Compound & Symmetry & Case & Functional & Remark & Result & experiment \\
\hline
MnZn₂PN₄ & #38 & - & HSE06 & - & ΔHf -0.39 eV atom⁻¹ & - \\
HgBa₂P₂ & #36 & - & PET-OMAD-S (machine-learned potential) & - & ΔHf -0.85 eV atom⁻¹ & - \\
NaCl-type yttrium monoselenide & - & -1.6% uniaxial strain along [001] & SevenNet-l3i5 (machine-learned potential) & - & V/N 23.9 Å3/atom & unstrained YSe (Fm-3m): volume 23.76 Å³/atom (diffraction) \\
Mg2Hg3Te5 & I-4m2 & - & PET-OMat-S+D3(BJ) (machine-learned potential) & - & polycrystalline shear modulus in the Voigt-Reuss-Hill approximation 11.81 GPa; aggregate Young's modulus Y (VRH) 32.11 GPa; C11 59.40 GPa; C12 22.91 GPa; C13 33.49 GPa; C33 44.21 GPa & - \\
Pb₂Zr₃HfAs₂ & #156 & - & r2SCAN & - & incompressibility 105 GPa & - \\
Zn₆NiIrBa₂ & #166 & -2% uniaxial strain along [1-100] & r2SCAN & - & a 6.583 Å; cell parameter along the c axis 16.93 Å; mass density 7.107 g/cm³; mean nearest-neighbour (NN) spacing 2.563 Å; minimum first-shell distance around Ni 2.354 Å; maximum first-shell Ni–neighbour separation r_max 2.359 Å & - \\
Cu₈Nb & #139 & - & r2SCAN & - & ΔHf 0.14 eV atom⁻¹ & - \\
ordered Zn₀.₅Hg₀.₅S & #11 & - & rev-vdW-DF2 & - & a 6.076 Å; unit-cell edge length b 3.909 Å; cell parameter along the c axis 7.940 Å; mass density 5.815 g/cm³; mean nearest-neighbour (NN) spacing 2.345 Å; β angle of the conventional unit cell 91.29 deg & - \\
PbAgSeF & #129 & -1% biaxial strain in the (001) plane & PET-OMAD-S (machine-learned potential) & - & elastic strain energy 1.079 meV atom⁻¹; average in-plane normal stress (+ tensile, − compressive) -0.889 GPa & - \\
Cs2Cd2SbBi & P4mm & - & PET-OMAD-S (machine-learned potential) & - & ΔHf -0.39 eV atom⁻¹ & - \\
IrMnO₄ & #26 & - & r2SCAN+D3(BJ) & doubtful & calculated energy band gap 0.00 eV & - \\
C₁₄H₂₄CoN₂O₁₅As₄ & #15 & - & LDA+U & - & total magnetic moment per atom 0.05 μ_B/atom & - \\
PrKS₂ & #166 & - & vdW-DF2 & - & spin polarisation in the vicinity of the Fermi level 100 %; largest on-site spin moment 1.908 μB & - \\
Li6PO5Br & F-43m & +0.5% biaxial strain in the (001) plane & DD-PBE0 & - & calculated direct band gap 8.670 eV & - \\
Sc2VPO8 & I-4m2 & at 1.5 GPa & r2SCAN & - & harmonic mean of the directional hole effective masses 5.184 m_e & - \\
ilmenite cadmium metastannate & #148 & - & r2SCAN+D3(BJ)-ATM & - & V/N 12.9 Å3/atom & - \\